DFT results

Calculations on a freestanding sheet of tetragonal Ge2CO2 (I-4m2) (3-layer slab) with PBE+D3(BJ) yield a calculated smallest direct gap of 1.566 eV.

Calculations on monoclinic LaTi3Si4 (Pm) with LDA yield a density of states within about 0.4 eV of the Fermi level of 0.599 states/eV per atom.

Calculations on a tetragonal ordered Sn0.5Si0.5O2(100) slab (P-421m) (6.7 Å thin film) with PBEsol yield a surface energy of 1.07 J/m².

Calculations on monoclinic MnRhP4 (P2/m) with PBE yield a density of states within about 0.4 eV of the Fermi level of 0.307 states/eV per atom, a spin polarisation near the Fermi level of -8.02 % and a largest spin moment on one atom of 0.086 μB.

Calculations on a tetragonal Au(001) slab (I4/mmm) (8.6 Å thin film) with PBEsol (remark: doubtful) yield a mean distance to the nearest neighbour of 2.787 Å and a shortest distance between two atoms of 2.771 Å.

With PET-OMat-S (machine-learned potential), we obtain for monoclinic RuCo4 (C2/m) a lowest optical phonon at the zone centre (negative if imaginary) of 141.8 cm⁻¹.

With PBE, we obtain for the V_{Zr}^{0} defect (site 2 of 3) in tetragonal Zr3NbN4 (I4/mmm) (32-atom supercell, referenced to the pure elements) (remark: doubtful) a defect formation energy of 2.95 eV.

Calculations on a trigonal ordered Ga0.5Al0.5N(11-20) slab (P3m1) (7.9 Å thin film) with PBE yield an electron affinity of 3.64 eV.

With PBE+D3(BJ), we obtain for the (11-20) surface of Al5P2As3 (R3m) (8.0 Å film) an electron affinity of 4.25 eV.

With LDA, we obtain for an orthorhombic TiNbMo2(010) slab (Imm2) (4.4 Å thin film) a density of states within about 0.2 eV of the Fermi level of 1.263 states/eV per atom.

With r2SCAN, we obtain for a cotunnite-type BaBr2(001) slab (4.9 Å thin film) an electron affinity of 2.07 eV.

When NaNO2 (Imm2) is measured, the optical gap is 3.14 eV (293.15 K, optical absorption edge). With r2SCAN, we obtain for ferroelectric NaNO2 a calculated widest gap near the Fermi level of 2.786 eV and a calculated gap between filled and empty levels of 2.786 eV.

With PET-OMAD-S (machine-learned potential), we obtain for chalcopyrite CdSnAs2 a volume of 28.0 Å³ per atom.

With PBE, we obtain for a monoclinic ordered Ge0.2Si0.8(100) slab (C2/m) (5.6 Å layer with hydrogen surface passivation) a distance between the film's outermost nuclei other than H of 4.556 Å and a shortest distance between two atoms other than H of 2.353 Å.

Calculations on the Mg_{Ga} defect (site 1 of 2) in orthorhombic Ga2AlSb3 (C2221) (25% Mg doping) with LDA yield a calculated widest gap near the Fermi level of 0.418 eV and a calculated gap between filled and empty levels of 0.000 eV.

With PBEsol, we obtain for a freestanding sheet of monoclinic HfPtS4 (P2/m) (2-layer slab) (remark: doubtful: the cells may differ in a second way, such as a distortion that only some of them made, so their differences needn't come from the stated change) an electron affinity of 5.29 eV.

With r2SCAN, we obtain for the (100) surface of Ag2GeS3 (Cmc21) (5.8 Å film) an electron affinity of 3.99 eV.

Calculations on trigonal GaAlNAs (P3m1) with RPBE+D3 yield a density of states within about 0.4 eV of the Fermi level of 0.083 states/eV per atom.

Calculations on a tetragonal RuCoSi2(110) slab (P4/mmm) (4.1 Å thin film) with RPBE yield a density of states within about 0.2 eV of the Fermi level of 0.733 states/eV per atom.

Calculations on the Ti_{Hf} defect (site 2 of 2) in orthorhombic ordered Hf0.75Zr0.25O2 (Pmm2) (site fraction 1/6) with PBEsol (remark: doubtful) yield a substitution energy of 1.76 eV.

With PET-OMat-S (machine-learned potential), we obtain for trigonal Sc2InAl3N6 (P31m) an energy of formation of -1.19 eV per atom.

With LAK, we obtain for the Cl_{Te} defect (site 1 of 2) in trigonal ordered WS0.5Se0.5Te (P3m1) (site fraction 1/8) (remark: doubtful: it includes the strain energy of another functional's geometry) a substitution energy of 0.12 eV.

Calculations on a tetragonal ZrO2(100) slab (9.1 Å thin film) with revTPSS yield an ionization potential of 5.03 eV.

With PBE, we obtain for the (11-20) surface of GeSiCSn (R3m) (3.7 Å film) an electron affinity of 4.04 eV.

With SevenNet-0 (machine-learned potential), we obtain for monoclinic ordered Sb2Te2.5Se0.5 (Cm) a volume of 33.0 Å³ per atom.

Calculations on Ga substituting for Cd (next to 6 Se) in Sn2Cd2SSe3 (Pm) (25% Ga) with LDA+SOC yield a density of states within about 0.4 eV of the Fermi level of 0.198 states/eV per atom.

With PBEsol, we obtain for Sn4Se5S3 (P1) a mean electron mass of 0.20 electron masses.

Calculations on a freestanding sheet of monoclinic MoPtS3Se (Pm) (3-layer slab) with rVV10 (remark: doubtful: the gap is so narrow that the bands may be crossed or inverted) yield a calculated smallest direct gap of 0.264 eV.

When Ba2CaMoO6 (Fm-3m) is measured, the volume is 14.71 Å³/atom (diffraction). Calculations on double perovskite Ba2CaMoO6 with PET-MAD-S 1.6+D3(BJ) (machine-learned potential) yield a volume of 14.6 Å³ per atom.

As measured, Bi2Se3 (tetradymite-type layered, R-3m) has an optical gap of 0.58 eV (few layers, film, 4 layers, optical absorption). With HSE06@PBE, we obtain for a freestanding sheet of rhombohedral Bi2Se3 (R-3m) (2-layer slab) a calculated band gap of 0.84 eV.

Calculations on a hexagonal GaSe(11-20) slab (P63/mmc) (3.8 Å thin film) with AM05 yield a density of states within about 0.4 eV of the Fermi level of 0.424 states/eV per atom.

In experiments on undoped Cd0.8Hg0.2Te (alloy, F-43m), the band gap is 1.05 eV (300 K, optical transmission). Calculations on the In_{Cd} defect in tetragonal ordered Cd0.8Hg0.2Te (I-4) (site fraction 1/12) with r2SCAN yield a calculated widest gap near the Fermi level of 0.746 eV and a calculated gap between filled and empty levels of 0.000 eV.